[GGA-PBE] hcp Sc (remark: without LO-TO splitting): top zone-centre optical mode = 228 cm^-1 [expt.: highest zone-centre phonon 230.5 cm⁻¹ (inelastic neutron scattering)]
[DFT-LDA] TiSi in Cmmm, +3% biaxial strain in the (001) plane: density of states within about 0.2 eV of the Fermi energy = 0.601 states/eV per atom, mean biaxial stress (tension positive) = 5.501 GPa
[PBE+D3(BJ)] VSeTe in P-3m1, P-3m1 order with 10% unlike pairs: density of states within about 0.4 eV of the Fermi energy = 0.513 states/eV per atom, spin polarization near the Fermi level = -21.39 %, largest single-site spin moment (m_max) = 0.857 Bohr magnetons, configurational energy relative to the ordered P-6m2 structure containing 30% unlike pairs = -17.62 meV per atom
[GGA-PBE] α-Ti in P63/mmc (remark: without LO-TO splitting): top zone-centre optical mode = 181 cm^-1
[GGA-PBE] Hf2Ti3N5 in R-3m, -1% biaxial strain in the (0001) plane: out-of-plane strain ε⊥ for the (0001) orientation = 0.744 %
[GGA-PBE] AgAlMo2O8 in P2, -4.5% biaxial strain in the (001) plane: volume per atom = 11 A^3/atom
[PBE+D3(BJ)] CdCl2 in P-3m1: calculated energy gap = 3.5 eV [expt.: CdCl2 (R-3m): band gap 6.4 eV (single crystal, near-normal-incidence reflectance)]
[PBE+SOC] RbCuTe in P4/nmm, +1% biaxial strain in the (001) plane: calculated energy gap = 0.3 eV
[MACE-MPA-0 (machine-learned potential)] PtCuAl4 in P4/mmm (remark: without LO-TO splitting): top zone-centre optical mode = 335 cm^-1
[revPBE] TlNaI2 in P4/mmm: volume per atom = 39 A^3/atom
[vdW-DF-cx] HfZr2Ti2N5 in R3m, -1.5% biaxial strain in the (0001) plane: density of states within about 0.2 eV of the Fermi energy = 0.354 states/eV per atom
[PW91] cubic ZrO2: enthalpy of formation = -3.5 eV/atom [expt.: ZrO2 (baddeleyite, P21/c): formation enthalpy -1097.5 kJ/mol, or -3.7915 eV/atom (298.15 K)]
[PET-OMAD-S (machine-learned potential)] Al3BN4 in Pm: volume per atom = 9 A^3/atom
[RPBE+D3] rock-salt GaP: density of states within about 0.2 eV of the Fermi energy = 0.553 states/eV per atom, average band velocity magnitude at EF = 7.843 10⁵ m/s, ΔE relative to the ZB phase = 376.6 meV per atom
[GGA-PBE] HfSnS4 in Cmmm, +2% biaxial strain in the (001) plane (remark: doubtful): density of states within about 0.2 eV of the Fermi energy = 0.060 states/eV per atom
[GGA-PBE] MnVO4 in Cmmm, -1% biaxial strain in the (001) plane: lattice constant a = 6.291 angstrom, length of lattice vector b = 6.372 angstrom, length of lattice vector c = 2.885 angstrom, volumetric mass density = 4.878 g cm⁻³, average distance from each atom to its closest neighbor = 1.907 angstrom, distance from vanadium to the closest atom in its first coordination shell = 1.903 angstrom
[PBE+U] NaLuNi6O8 in P1: magnetic moment = 0.4 μB per atom
[r²SCAN] TiIrSi2 in P4/mmm: density of states within about 0.2 eV of the Fermi energy = 0.469 states/eV per atom, average band velocity magnitude at EF = 4.696 10⁵ m/s
[PBE+U] SnCrO3 in P21/m: volume per atom = 12 A^3/atom
[PBE+D3] SrSbP in P4/nmm: volume per atom = 29 A^3/atom
[HSE03] In5AlP5As in P3m1: calculated energy gap = 1.2 eV
[PET-OMat-S (machine-learned potential)] Al2PAs in Cm: θD from the mean sound velocity = 443.3 K
[PET-OMat-S (machine-learned potential)] CrPt2CoO4 in P-1, +0.8% biaxial strain in the (010) plane: strain-induced change in total energy = 1.830 meV per atom, mean biaxial stress (tension positive) = 3.252 GPa
[DFT-LDA] Nb6PbGe in P-6m2 (remark: doubtful: it includes the strain energy of another functional's geometry): enthalpy of formation = 0.0 eV/atom
[PET-OMat-S (machine-learned potential)] NaSn5 in P-421m: enthalpy of formation = -0.1 eV/atom
[r²SCAN] BP in P-6m2 (remark: doubtful: it includes the strain energy of another functional's geometry): ΔE relative to the ZB phase = 1458 meV per atom
[SCAN] Mn2Cd2N in Cmmm (remark: doubtful: it includes the strain energy of another functional's geometry): enthalpy of formation = 0.0 eV/atom
[PBE+D3(BJ)] Ti2VSnSe8 in P-3m1, -3.6% biaxial strain in the (0001) plane, other dimensions held: average distance from each atom to its closest neighbor = 2.546 angstrom, distance from selenium to the closest atom in its first coordination shell = 2.493 angstrom, largest Se–ligand distance in the first coordination shell = 2.636 angstrom
[GGA-PBE] Nb4TaN5 in P-6m2, -2% uniaxial strain along [0001]: density of states within about 0.2 eV of the Fermi energy = 0.115 states/eV per atom
[GGA-PBE] CaMnPt6Al3 in P63/mmc: volume per atom = 16 A^3/atom
[MS2] zinc-blende GaN in F-43m, at 3 GPa: calculated Eg (direct) = 1.699 eV [expt.: GaN (zincblende, F-43m) at ambient pressure: band gap 3.3 eV (0 K, direct)]
[MACE-MPA-0 (machine-learned potential)] GdLaO3 in P3m1: elastic stiffness constant C11 = 194.2 GPa, elastic stiffness constant C12 = 127.8 GPa, elastic stiffness constant C13 = 78.95 GPa, elastic stiffness constant C33 = 145.5 GPa, elastic stiffness constant C44 = 52.37 GPa